[DFT-PBE] Bi2Al4O9 (bismuth aluminum oxide) [Pbam], neutral V_Bi center, 30-atom cell: computed largest spacing between adjacent energy levels near the Fermi level = 3.114 eV, computed E_LUMO − E_HOMO = 0.000 eV
[DFT-HSE06] ordered GeS0.5Te0.5 [R3m]: computed largest spacing between adjacent energy levels near the Fermi level = 0.884 eV, computed E_LUMO − E_HOMO = 0.884 eV
[HSEsol] cubic Sc2O3 [Ia-3], neutral Sc interstitial, 40-atom cell: computed largest spacing between adjacent energy levels near the Fermi level = 4.429 eV, computed E_LUMO − E_HOMO = 0.000 eV, maximum local spin moment = 0.188 μB; vs experiment: undoped Sc2O3 (Ia-3): band gap = 6.3 eV
[HSE06@PBE] RbNaH2O2 [Pm], Ag_Na center, 1 in 6: computed largest spacing between adjacent energy levels near the Fermi level = 4.300 eV, computed E_LUMO − E_HOMO = 4.300 eV
[DFT-HSE06] Li6SbBi [R-3m], under -0.5% of biaxial strain in the (0001) plane ({111} on the underlying cubic axes): computed largest spacing between adjacent energy levels near the Fermi level = 0.960 eV, computed E_LUMO − E_HOMO = 0.960 eV
[DFT-HSE06] ScInN2 [P4/mmm]: computed largest spacing between adjacent energy levels near the Fermi level = 1.666 eV, computed E_LUMO − E_HOMO = 1.666 eV
[PBE0@PBE] WMo3S6Se2 [P3m1]: computed largest spacing between adjacent energy levels near the Fermi level = 1.615 eV, computed E_LUMO − E_HOMO = 1.615 eV
[DFT-HSE06] defect chalcopyrite HgGa2Se4: computed largest spacing between adjacent energy levels near the Fermi level = 1.726 eV, computed E_LUMO − E_HOMO = 1.726 eV; vs experiment: band gap = 1.95 eV (single crystal, photoelectric measurements)
[PBE0] Cs2AgBiF6 (cesium silver bismuth fluoride) [Fm-3m], In_Ag center, 1 in 4: computed largest spacing between adjacent energy levels near the Fermi level = 3.570 eV, computed E_LUMO − E_HOMO = 3.570 eV
[DFT-r2SCAN] SnO (tin oxide), sheet: computed largest spacing between adjacent energy levels near the Fermi level = 3.404 eV, computed E_LUMO − E_HOMO = 3.404 eV
[HSEsol] ordered Sn0.2Si0.8C [P3m1]: computed largest spacing between adjacent energy levels near the Fermi level = 1.479 eV, computed E_LUMO − E_HOMO = 1.479 eV
[r2SCAN0+D4] alpha-PbO2-type ZnF2, Cu_Zn center, 25% Cu (remark: doubtful): computed largest spacing between adjacent energy levels near the Fermi level = 6.043 eV; vs experiment: undoped ZnF2 (P42/mnm): band gap = 7.0 eV
[HSE06@PBE] CsMgCl3 (cesium magnesium chloride) [P6_3/mmc], S_Cl center, 1 in 18: computed largest spacing between adjacent energy levels near the Fermi level = 3.748 eV, computed E_LUMO − E_HOMO = 2.147 eV, total spin moment per cell = 1 μB, maximum local spin moment = 0.434 μB; vs experiment: undoped CsMgCl3 (P63/mmc): band gap = 8.5 eV
[BLYP] ordered Mg0.75Zn0.25O [Cmmm], under -1% of biaxial strain in the (001) plane ({110} on the underlying cubic axes): computed largest spacing between adjacent energy levels near the Fermi level = 3.681 eV, computed E_LUMO − E_HOMO = 3.681 eV
[DFT-PBE] Pb2AlNbO6 [P4/mmm], neutral O vacancy (next to 1 Al and 1 Nb), 30-atom cell: computed largest spacing between adjacent energy levels near the Fermi level = 1.197 eV, computed E_LUMO − E_HOMO = 0.000 eV
[DFT-PBEsol] Sc2InN3 [P-3m1], C substituting for N (next to 3 In and 3 Sc), 1 in 12: computed largest spacing between adjacent energy levels near the Fermi level = 0.754 eV, computed E_LUMO − E_HOMO = 0.000 eV
[HSE06@PBE] Cd4Zn2S3Se3 [P3m1]: computed largest spacing between adjacent energy levels near the Fermi level = 1.415 eV, computed E_LUMO − E_HOMO = 1.415 eV
[optB88-vdW] InP (indium phosphide) [I-4m2], under +2% of biaxial strain in the (001) plane: computed largest spacing between adjacent energy levels near the Fermi level = 0.323 eV, computed E_LUMO − E_HOMO = 0.323 eV; vs experiment: unstrained InP (phase not stated): band gap = 1.4 eV (at 0 or 4 K)
[DFT-PBEsol] Y3In2Al2GaN8 [Cm]: computed largest spacing between adjacent energy levels near the Fermi level = 1.251 eV, computed E_LUMO − E_HOMO = 1.251 eV
[DFT (LDA)] Cu2GaInO4 (copper gallium indium oxide) [P-3m1]: computed largest spacing between adjacent energy levels near the Fermi level = 0.369 eV, computed E_LUMO − E_HOMO = 0.369 eV
[DFT-PBEsol] Al2O3 [R3m], Zn substituting for Al (6-fold site), 1 in 14: computed largest spacing between adjacent energy levels near the Fermi level = 3.944 eV, computed E_LUMO − E_HOMO = 0.000 eV; vs experiment: undoped Al2O3 (phase not stated): band gap = 8.8 eV
[vdW-DF-C09] CrAlO2Cl2 [Pmm2], N_O center (site 2 of 2), 12.5% N: computed largest spacing between adjacent energy levels near the Fermi level = 1.052 eV, computed E_LUMO − E_HOMO = 0.000 eV
[DFT-HSE06] TiSn3S8 (titanium tin sulfide) [R-3m], P_S center (next to 2 Sn and 1 Ti), 1 in 16: computed largest spacing between adjacent energy levels near the Fermi level = 1.057 eV, computed E_LUMO − E_HOMO = 1.057 eV, total spin moment per cell = 1 μB, maximum local spin moment = 0.338 μB
[DFT-r2SCAN] ordered WSe1.25Te0.75 [P3m1]: computed largest spacing between adjacent energy levels near the Fermi level = 0.568 eV, computed E_LUMO − E_HOMO = 0.568 eV
[DFT-PBEsol] MgCdSSe [Pmm2], Sb_Se center (site 1 of 3), 1 in 6: computed largest spacing between adjacent energy levels near the Fermi level = 0.670 eV, computed E_LUMO − E_HOMO = 0.000 eV
[HSE06@PBE] alpha-Ge3N4: computed largest spacing between adjacent energy levels near the Fermi level = 3.386 eV, computed E_LUMO − E_HOMO = 3.386 eV
[DFT-r2SCAN] ordered Sc0.5Al0.5N [P3m1]: computed largest spacing between adjacent energy levels near the Fermi level = 3.688 eV, computed E_LUMO − E_HOMO = 3.688 eV
[HSE06@PBE] ordered Ge0.5Si0.5O2 [P-42_1m], N_O center (next to 2 Ge and 1 Si), 12.5% N (remark: doubtful): computed largest spacing between adjacent energy levels near the Fermi level = 2.429 eV
[DFT (LDA)] ScGa3Al2N6 [P3m1], Sn substituting for Al (site 2 of 2), 16.7% Sn: computed largest spacing between adjacent energy levels near the Fermi level = 1.912 eV, computed E_LUMO − E_HOMO = 0.000 eV
[HSE03] Al4N3P [Pm], neutral Al vacancy (site 4 of 4), under +1.5% of biaxial strain in the (001) plane (on the ordered crystal's own axes), 32-atom cell: computed largest spacing between adjacent energy levels near the Fermi level = 0.670 eV, computed E_LUMO − E_HOMO = 0.484 eV, total spin moment per cell = 1 μB, maximum local spin moment = 0.468 μB
[HSE06@PBE] α-LiAlO2, neutral H_i center, 28-atom cell (remark: doubtful): computed largest spacing between adjacent energy levels near the Fermi level = 3.357 eV
[PW91] ecandrewsite (ZnTiO3): computed largest spacing between adjacent energy levels near the Fermi level = 3.019 eV, computed E_LUMO − E_HOMO = 3.019 eV; vs experiment: band gap = 3.06 eV